DFT (PBEsol) predicts that RbNaNiF4 [No. 107] (in the unit cell of KNaNiF4) has a largest local magnetic moment (spin contribution) of 1.697 μ_B.
r2SCAN meta-GGA predicts that Sc2AsPO8 [I-4m2] (+1% uniaxial strain along [100]) has a computed minimum direct energy gap of 4.443 eV.
MACE-MPA-0 (machine-learned potential) gives MoGeSi [I4mm] a volume per atom of 14 Å³ per atom.
DFT (PBE) predicts that Fe3CoPdNi [No. 99] has a density of states N(E) averaged over approximately EF ± 0.2 eV of 0.973 states/eV per atom, a near-EF spin polarization of -67.05 % and a largest local magnetic moment (spin contribution) of 2.811 μ_B.
LDA (VWN) predicts that ReTe2 [No. 164] has a magnetic moment per atom of 0.3 Bohr magnetons per atom.
r2SCAN meta-GGA gives layered perovskite Sr2Nb2O7 [No. 36] (biaxial ε∥ = -1.5%, (100) plane) a volume per atom of 14 Å³ per atom. Experiment gives unstrained Sr2Nb2O7 (Cmc21) a volume of 13.58 Å³/atom (diffraction).
r2SCAN meta-GGA gives Cs4Au6S5 [P31m] a me* of 0.67 m_e.
PET-MAD-S 1.6 (machine-learned potential) predicts that ordered In0.5Sc0.5N [No. 123] has an arithmetic mean of the Voigt and Reuss shear moduli of 125.4 GPa, a modulus of elasticity (Hill average) of 310.0 GPa, an elastic stiffness constant C11 of 391.4 GPa, an elastic stiffness constant C12 of 76.34 GPa, an elastic stiffness constant C13 of 125.5 GPa and an elastic stiffness constant C33 of 324.8 GPa.
HSE06 hybrid DFT gives VNbO4 [No. 65] (uniaxially strained by -1.5% along [100]) a magnetic moment per atom of 0.3 Bohr magnetons per atom.
DFT-LDA predicts that HfS3 [P21/m] has a volume per atom of 19 Å³ per atom.
DFT (PBE) gives NiNbMo2 [Fm-3m] (on the lattice of TiNbMo2) a DOS at EF of 1.773 states/eV per atom, an arithmetic mean of the Voigt and Reuss shear moduli of 30.91 GPa, a modulus of elasticity (Hill average) of 86.83 GPa, an elastic stiffness constant C11 of 166.2 GPa, an elastic stiffness constant C12 of 144.7 GPa and an elastic stiffness constant C44 of 60.51 GPa.
DFT (PBE) gives In2GaAsSb2 [No. 44] (uniaxially strained by +2.25% along [010]) a unit-cell parameter a of 4.481 Å, a unit-cell parameter b of 13.80 Å, a lattice constant c of 6.261 Å, a mass density of 5.300 g/cm3, a mean nearest-neighbour (NN) spacing of 2.670 Å and a shortest center-to-vertex distance in the Sb coordination polyhedron of 2.707 Å.
DFT (PBE) gives a nanosheet of MoSeTe a conduction band minimum below the vacuum level of 3.9 eV.
DFT-LDA predicts that ZrPtS4 [No. 10] (+2.4% uniaxial deformation along [010], cell otherwise fixed) has a computed minimum direct energy gap of 0.754 eV.
vdW-DF-C09 predicts that YHf2Zr [No. 187] (pressurized to 1.5 GPa) has a computed Eg of 0.0 eV.
PBE+D3(BJ) predicts that AuO2 [No. 225] has a density of states N(E) averaged over approximately EF ± 0.2 eV of 0.836 states/eV per atom, a ⟨vF⟩ of 3.225 10⁵ m/s and an energy relative to the Cmcm phase of 228.7 meV per atom.
DFT-LDA gives SnSi2O6 [C222] a computed Eg of 3.4 eV.
TPSS predicts that SnMgO2 [No. 11] has a me* of 0.64 m_e.
MACE-MPA-0 (machine-learned potential) predicts that Cd4SbB3O10 [Cm] has a formation enthalpy of -1.8 eV atom⁻¹.
MACE-MPA-0 (machine-learned potential) gives TiCoGe2Si2 [No. 160] a bulk modulus B of 115 GPa.
DFT (PBE) predicts that Cd6S3SeTe2 [No. 156] (biaxial ε∥ = +3%, (0001) plane) has an out-of-plane strain normal to (0001) of -2.514 %.
PW91 gives HfZr2TiN4 [No. 25] (uniaxially strained by -1.5% along [100]) a density of states N(E) averaged over approximately EF ± 0.2 eV of 0.373 states/eV per atom.
r2SCAN meta-GGA predicts that TaMoS2Se2 [No. 187] (remark: doubtful: it includes the strain energy of another functional's geometry) has a formation enthalpy of -1.0 eV atom⁻¹.
DFT (PBE) predicts that a sheet of NbSn3S8 (+1% biaxial strain in its plane) has an electron work function of 5.9 eV.